Computed values

Crystal; Space group; Case; Functional; Remark; Result; measured
CoFeNiV; Pmmm; cell parameters taken from VFeCoAg; PBEsol+SOC; doubtful; "density of electronic states g(E) within roughly 0.2 eV on either side of the Fermi level 0.650 states/eV per atom; maximum atom-resolved spin moment 2.092 μB; largest absolute orbital contribution to an atom's magnetic moment 0.051 μB"; -
TiAu2Ga; P4/mmm; -; LDA (VWN); -; "density of electronic states g(E) within roughly 0.2 eV on either side of the Fermi level 0.945 states/eV per atom; avg. Fermi velocity vF 3.873 10⁵ m/s; maximum atom-resolved spin moment 0.000 μB"; -
Ta6W; I4/mmm; -; TM; -; density of electronic states g(E) within roughly 0.2 eV on either side of the Fermi level 1.177 states/eV per atom; -
TiTa2Si2; P4/mbm; -; r2SCAN; -; density of electronic states g(E) within roughly 0.2 eV on either side of the Fermi level 0.250 states/eV per atom; -
Ba2CoO6P; Fm-3m; -; PBEsol; -; "density of electronic states g(E) within roughly 0.2 eV on either side of the Fermi level 0.420 states/eV per atom; spin polarization near EF -99.96 %; maximum atom-resolved spin moment 2.768 μB"; -
Fe5Hf; F-43m; (001) in-plane biaxial strain of -1%; LDA; -; "density of electronic states g(E) within roughly 0.2 eV on either side of the Fermi level 1.217 states/eV per atom; spin polarization near EF -31.93 %; maximum atom-resolved spin moment 2.669 μB; MAE per atom (> 0 for easy axis) 0.008 meV atom⁻¹; Ku 0.113 MJ/m³; orbital magnetic moment of the most magnetic element 0.069 μB"; -
MoCu3S4; P-43m; on the lattice of MoCu3Se4; LDA; -; "density of electronic states g(E) within roughly 0.2 eV on either side of the Fermi level 0.899 states/eV per atom; spin polarization near EF 14.30 %; maximum atom-resolved spin moment 0.153 μB"; -
RhTi; P4/mmm; strained +1.5% in shear between [100] and [001]; LDA; -; "density of electronic states g(E) within roughly 0.2 eV on either side of the Fermi level 1.220 states/eV per atom; avg. Fermi velocity vF 3.587 10⁵ m/s; strain-induced change in total energy 0.497 meV atom⁻¹; τ 0.841 GPa"; -
Ge3SiC; Cm; -; PBEsol; -; density of electronic states g(E) within roughly 0.2 eV on either side of the Fermi level 0.063 states/eV per atom; -
Ti3AsO2; P-3m1; on the lattice of Ti3PO2; HISS; -; density of electronic states g(E) within roughly 0.2 eV on either side of the Fermi level 0.512 states/eV per atom; -
AgNi4Pt5; P4/mmm; -; BEEF-vdW; -; "density of electronic states g(E) within roughly 0.2 eV on either side of the Fermi level 1.201 states/eV per atom; spin polarization near EF -46.40 %; maximum atom-resolved spin moment 0.698 μB"; -
CrB2; R-3m; -1.2% biaxial strain in the (10-10) plane; PBEsol; -; "density of electronic states g(E) within roughly 0.2 eV on either side of the Fermi level 0.396 states/eV per atom; strain-induced change in total energy 5.135 meV atom⁻¹; average in-plane normal stress (+ tensile, − compressive) -9.124 GPa"; -
BIn2LaRu2; P4/mmm; -; LAK; -; density of electronic states g(E) within roughly 0.2 eV on either side of the Fermi level 0.338 states/eV per atom; -
MoCr3Al2C2; P3m1; -; PBEsol; -; "density of electronic states g(E) within roughly 0.2 eV on either side of the Fermi level 0.752 states/eV per atom; modulus of rigidity (Hill average) 140.0 GPa; Hill-averaged Young's modulus 341.6 GPa; C11 385.1 GPa; C12 95.37 GPa; C13 123.6 GPa"; -
La2YBiTe2; Imm2; -1.2% uniaxial strain along [001]; r²SCAN+SOC; -; density of electronic states g(E) within roughly 0.2 eV on either side of the Fermi level 0.546 states/eV per atom; -
Bi3Ga2In3P2; R3m; -; PBEsol; -; density of electronic states g(E) within roughly 0.2 eV on either side of the Fermi level 0.159 states/eV per atom; -
N3VZr2; Immm; -0.5% uniaxial strain parallel to [100]; LDA; -; "density of electronic states g(E) within roughly 0.2 eV on either side of the Fermi level 0.519 states/eV per atom; spin polarization near EF 26.20 %; maximum atom-resolved spin moment 1.193 μB"; -
C3Hf4S; Cmmm; -; LDA; -; density of electronic states g(E) within roughly 0.2 eV on either side of the Fermi level 0.240 states/eV per atom; -
Cu2GeMnS4; I-42m; +2% (001) biaxial strain, out-of-plane dimension fixed; PBEsol; -; "density of electronic states g(E) within roughly 0.2 eV on either side of the Fermi level 0.092 states/eV per atom; spin polarization near EF 8.15 %; maximum atom-resolved spin moment 4.021 μB; strain-induced change in total energy 7.462 meV atom⁻¹; average in-plane normal stress (+ tensile, − compressive) 3.292 GPa"; unstrained Cu2GeMnS4 (Pmn21): ordered moment = 4.3 μB (for Mn, neutron diffraction)
In5N3As2; I4/mmm; at 12 GPa; LAK; -; density of electronic states g(E) within roughly 0.2 eV on either side of the Fermi level 0.172 states/eV per atom; -
NiCu4Ag2In2; C2/m; on the lattice of AuCu4Ag2In2; r2SCAN; -; density of electronic states g(E) within roughly 0.2 eV on either side of the Fermi level 0.380 states/eV per atom; -
Ru5W2; R-3m; (0001) in-plane biaxial strain of +2.4%; WC; -; density of electronic states g(E) within roughly 0.2 eV on either side of the Fermi level 1.150 states/eV per atom; -
CoHfMnSi2; I-4m2; -; SOGGA; -; density of electronic states g(E) within roughly 0.2 eV on either side of the Fermi level 0.756 states/eV per atom; -
Hg3SeTe4Zn2; Immm; -; vdW-DF2; -; density of electronic states g(E) within roughly 0.2 eV on either side of the Fermi level 0.503 states/eV per atom; -